{"compound": "Rb3TaSe4", "space_group": "I-43m", "method": "rMGGAC", "theoretical band gap [eV]": 2.8}
{"compound": "CsCu2P", "space_group": "I4_1/amd", "system": "at p = 2 GPa", "method": "AK13", "theoretical band gap [eV]": 1.6}
{"compound": "TFE", "space_group": "P2_1/c", "method": "evGW0@r2SCAN", "theoretical band gap [eV]": 9.2}
{"compound": "B20 RuGe", "space_group": "P213", "system": "+1.5% uniaxial strain along [001]", "method": "r2SCAN0", "remark": "doubtful", "theoretical band gap [eV]": 1.3, "experimental value": "unstrained RuGe (B20 cubic, P213): band gap 0.15 eV (ceramic, electrical resistivity)"}